Compound, Space group, Case, measured, Functional, Remark, Result
Hf2Ti2NbN5, "R3m, #160", -, -, DFT-PBE, -, unit-cell parameter a 3.115 Å; cell length c 38.14 Å; density 9.566 g/cm3; mean nearest-neighbour (NN) spacing 2.190 Å; shortest Hf nearest-neighbour distance 2.209 Å; longest Hf bond length in the first coordination shell 2.252 Å
Al5P3As2, "I-4m2, #119", -0.75% isotropic strain within the (110) plane, -, DFT (r2SCAN), -, unit-cell parameter a 3.931 Å; cell length c 27.55 Å; density 2.947 g/cm3; mean nearest-neighbour (NN) spacing 2.395 Å; shortest Al nearest-neighbour distance 2.378 Å; longest Al bond length in the first coordination shell 2.433 Å
SnPbZrTiO6, Pmm2, -, -, DFT-PBEsol, -, unit-cell parameter a 5.586 Å; b 5.597 Å; cell length c 4.331 Å; density 6.879 g/cm3; mean nearest-neighbour (NN) spacing 2.013 Å
HfTa5C6, P-3m1, -, -, DFT-PBEsol, -, unit-cell parameter a 3.159 Å; cell length c 15.47 Å; density 14.34 g/cm3; mean nearest-neighbour (NN) spacing 2.227 Å; shortest C nearest-neighbour distance 2.220 Å; longest C bond length in the first coordination shell 2.277 Å
Mn7Zn5B3, "Pmma, #51", -, -, DFT-PBE, -, unit-cell parameter a 11.09 Å; b 2.791 Å; cell length c 11.04 Å
InGaSb2, "Cm, #8", -, -, DFT-PBEsol, -, unit-cell parameter a 23.17 Å; b 4.465 Å; cell length c 7.749 Å; density 5.640 g/cm3; mean nearest-neighbour (NN) spacing 2.694 Å; conventional unit cell angle β 109.4 deg
WMo2Si6, C222, -4.5% uniaxial strain along [010], -, DFT-PBEsol, -, unit-cell parameter a 4.600 Å; b 7.569 Å; cell length c 6.666 Å; density 7.789 g/cm3; mean nearest-neighbour (NN) spacing 2.513 Å; shortest Mo nearest-neighbour distance 2.516 Å
CdSnSe2, "P-6m2, #187", -, -, r2SCAN+rVV10, -, unit-cell parameter a 4.201 Å; cell length c 17.75 Å; density 4.763 g/cm3; mean nearest-neighbour (NN) spacing 2.662 Å; shortest Se nearest-neighbour distance 2.530 Å; longest Se bond length in the first coordination shell 2.925 Å
LuAgSe2, "P212121, #19", +1.2% axial strain in the [100] direction, "unstrained LuAgSe2 (orthorhombic, AgErSe2 type, P212121): density = 7.64 g/cm³ (X-ray density)", DFT (r2SCAN), -, unit-cell parameter a 4.196 Å; b 6.790 Å; cell length c 13.53 Å; density 7.597 g/cm3; mean nearest-neighbour (NN) spacing 2.736 Å; shortest Se nearest-neighbour distance 2.708 Å
MgMn2V2O8, Amm2, -, -, PBE+U, -, unit-cell parameter a 6.503 Å; b 5.838 Å; cell length c 8.910 Å
Zr3TaAl2C2, "P3m1, #156", +0.75% axial strain in the [0001] direction, -, DFT (r2SCAN), -, unit-cell parameter a 3.245 Å; cell length c 14.51 Å; density 6.684 g/cm3; mean nearest-neighbour (NN) spacing 2.436 Å; shortest C nearest-neighbour distance 2.205 Å; longest C bond length in the first coordination shell 2.303 Å
marcasite-type RuAs2, -, -, "a = 5.41, b = 6.17 Å (on the paper's own axes), density = 8.364 g/cm³ (loellingite, 298 K)", DFT-PBE, -, unit-cell parameter a 5.492 Å; b 6.248 Å; cell length c 3.013 Å; density 8.059 g/cm3; mean nearest-neighbour (NN) spacing 2.468 Å
Si6C5Ge, "Cm, #8", -0.8% axial strain in the [001] direction, -, DFT-PBEsol, -, unit-cell parameter a 14.22 Å; b 3.124 Å; cell length c 6.438 Å; density 3.591 g/cm3; mean nearest-neighbour (NN) spacing 1.922 Å; shortest C nearest-neighbour distance 1.874 Å
Pt4GeSi3, "Cm, #8", -, -, DFT-PBEsol, -, unit-cell parameter a 11.26 Å; b 7.254 Å; cell length c 5.983 Å; density 12.74 g/cm3; mean nearest-neighbour (NN) spacing 2.433 Å; conventional unit cell angle β 90.05 deg
AlGaMgO4, "R3m, #160", -, -, DFT-PBEsol, -, unit-cell parameter a 3.146 Å; cell length c 25.32 Å; density 4.247 g/cm3; mean nearest-neighbour (NN) spacing 1.928 Å; shortest Al nearest-neighbour distance 2.027 Å; longest Al bond length in the first coordination shell 2.034 Å
SnGePb6, "P-42m, #111", -0.75% isotropic strain within the (001) plane, -, DFT (r2SCAN), -, unit-cell parameter a 6.676 Å; cell length c 6.875 Å; density 7.774 g/cm3; mean nearest-neighbour (NN) spacing 2.856 Å; shortest Pb nearest-neighbour distance 2.791 Å; longest Pb bond length in the first coordination shell 2.984 Å
ScCoBC, "P4mm, #99", -, -, DFT-PBEsol, -, unit-cell parameter a 3.386 Å; cell length c 7.296 Å; density 5.030 g/cm3; mean nearest-neighbour (NN) spacing 1.825 Å
Si5GeP8, "Pm, #6", +3% isotropic strain within the (010) plane, -, DFT-PBE, -, unit-cell parameter a 9.896 Å; b 3.574 Å; cell length c 9.920 Å; density 2.512 g/cm3; mean nearest-neighbour (NN) spacing 2.281 Å; shortest Ge nearest-neighbour distance 2.354 Å
La2Fe4Si3Sb, P4mm, -, -, DFT-PBE, -, unit-cell parameter a 4.101 Å; cell length c 10.30 Å
Ba2PbSnO6, "P4/mmm, #123", -1% isotropic strain within the (001) plane, -, DFT (r2SCAN), -, unit-cell parameter a 4.173 Å; cell length c 8.494 Å; density 7.821 g/cm3; mean nearest-neighbour (NN) spacing 2.246 Å; shortest Pb nearest-neighbour distance 2.086 Å; longest Pb bond length in the first coordination shell 2.198 Å
VNb2TaO8, "P2/m, #10", -, -, DFT-PBE, -, unit-cell parameter a 4.843 Å; cell length c 9.709 Å; density 6.509 g/cm3; mean nearest-neighbour (NN) spacing 1.977 Å; conventional unit cell angle β 90.22 deg
TiW3C2N2, P3m1, +0.8% uniaxial strain along [1-100], -, DFT-PBEsol, -, unit-cell parameter a 2.898 Å; cell length c 11.21 Å; density 13.35 g/cm3; mean nearest-neighbour (NN) spacing 2.157 Å; shortest W nearest-neighbour distance 2.132 Å; longest W bond length in the first coordination shell 2.217 Å
Hg4Se3Te, "Cm, #8", -, -, DFT (LDA), doubtful, unit-cell parameter a 16.16 Å
BaCaTi2O6, "P4/mmm, #123", +3% isotropic strain within the (110) plane, -, DFT (r2SCAN), -, unit-cell parameter a 3.957 Å; cell length c 8.083 Å; density 4.849 g/cm3; mean nearest-neighbour (NN) spacing 2.130 Å; shortest O nearest-neighbour distance 1.943 Å; longest O bond length in the first coordination shell 2.099 Å